Calculated properties

Crystal, Symmetry, measured, Method, Remark, Result
Ga2GeTe, "P-4m2, #115", -, r2SCAN meta-GGA, -, ρ 5.33 g cm⁻³; E_compound − E_competing phases 11 meV/atom; cohesive energy of the solid 3.18 eV per atom
Os2VGa, "Fm-3m, #225", -, r2SCAN with spin-orbit coupling, -, "E_inv (r2SCAN, negative for inverted bands) -0.40 eV"
YCl3, "P63/m, #176", YCl3 (C2/m): volume 31.05 Å³/atom (diffraction), r2SCAN+rVV10, -, atomic volume 23.5 Å³ per atom
Mo2GaC MAX phase, "P63/mmc, #194", density 8.79 g/cm³ (theoretical density from lattice parameters), r2SCAN meta-GGA, -, ρ 8.58 g cm⁻³; E_compound − E_competing phases 45 meV/atom; cohesive energy of the solid 5.55 eV per atom; density of states at the Fermi energy 0.54 per eV per atom
Na3Dy2(BO3)3, "Amm2, #38", -, HSE06 hybrid DFT, 4f levels left out, calculated band gap Eg 5.64 eV
Tl4HgI6, "P4/mnc, #128", -, an optimally tuned hybrid (PBE-based), -, tuned short-range exact-exchange admixture 37.5 %; second central moment of the Wannier function used in the tuning procedure 5.36 Å²
BaMg2F6, "P4/mmm, #123", -, r2SCAN+rVV10, -, ρ 3.93 g cm⁻³; E_compound − E_competing phases 48 meV/atom; cohesive energy of the solid 5.20 eV per atom
KS2Cl7, "P-1, #2", -, DFT-LDA, -, TDDFT absorption depth at 30.4 nm 179.6 nm; TDDFT absorption depth at 58.4 nm 11.2 nm; reflectance at a wavelength of 30.4 nm from time-dependent density functional theory 0.36 %; reflectance at a wavelength of 58.4 nm from time-dependent density functional theory 7.1 %; absorption length ratio L_abs(30.4 nm)/L_abs(58.4 nm) 16.1